Calculated properties

orthorhombic scandium zirconium tantalum boride (ScZrTaB₆) in No. 38 was studied in r2SCAN, where its bulk modulus B equals 252 GPa.
trigonal cesium tin iridium sulfide (CsSn₂IrS₆) in No. 162 was studied in PBE, where its crystal density equals 4.04 g/cc and its energy of cohesion equals 3.97 eV atom⁻¹.
Within r2SCAN, tetragonal iron(II,III) oxide in No. 109 is found to have a crystal density of 5.25 g/cc, a decomposition energy ΔEd (compound minus competing phases) of -32 meV/atom, an energy of cohesion of 5.26 eV atom⁻¹ and a density of states at the Fermi level of 0.12 per eV per atom. In experiments on Fe3O4 (Fd-3m), the cohesive energy is 3364 kJ/mol (standard enthalpy of atomisation at 298 K). In experiments on Fe3O4 (magnetite, inverse spinel, Fd-3m), the density is 5.18 g/cm³.
Within r2SCAN, CeCrB4 in Cmmm is found to have a total magnetic moment per atom of 0.0 μB per atom.
Within r2SCAN, hexagonal chromium nickel phosphide (CrNiP) in No. 189 is found to have a crystal density of 6.57 g/cc, a decomposition energy ΔEd (compound minus competing phases) of 19 meV/atom, an energy of cohesion of 4.43 eV atom⁻¹ and a density of states at the Fermi level of 0.24 per eV per atom.
monoclinic NiCrO(PO₄) in No. 15 was studied in r2SCAN, where its total magnetic moment per atom equals 0.1 μB per atom.
Within r2SCAN+U+rVV10, Rb2CoCl6 in Fm-3m is found to have an average volume per atom of 25 Å3/atom.
spinel hafnium(IV) nitride was studied in HSE06, where its calculated Eg (direct) equals 2.10 eV. As measured, Hf3N4 (I-43d) has a band gap of 1.8 eV (at an unstated temperature, by x-ray absorption and emission).
Within r2SCAN+U fit to orders, Monte Carlo, CsFeO2 in P63mc (transition: Curie) is found to have a Curie temperature from exchange parameters fitted to energies of magnetic configurations of 860 K.
Within PBE, hexagonal CeIr₃ intermetallic in No. 194 is found to have a total magnetic moment per atom of 0.0 μB per atom.
Within HSE06, La2O2Se in P-3m1 is found to have a calculated band gap of 3.4 eV.
trigonal nickel niobium chloride (NiNbCl₆) in No. 149 was studied in r2SCAN+U, where its crystal density equals 2.91 g/cc and its decomposition energy ΔEd (compound minus competing phases) equals 41 meV/atom.